Simulation summary

AFQMC on the volume (with the RPA's size correction) run on Mg2TeO5 in Cmcm finished: AFQMC equilibrium volume = 12.16 Å³/atom, ΔV/V (AFQMC − DFT) = -0.2 %, B0 (AFQMC) = 128.6 GPa
AFQMC on the volume (with the RPA's size correction) run on chalcopyrite copper aluminum diselenide finished: AFQMC equilibrium volume = 21.66 Å³/atom, ΔV/V (AFQMC − DFT) = 1.4 %, B0 (AFQMC) = 72 GPa [expt.: volume = 21.54 Å³/atom (diffraction), bulk modulus = 84 GPa (chalcopyrite)]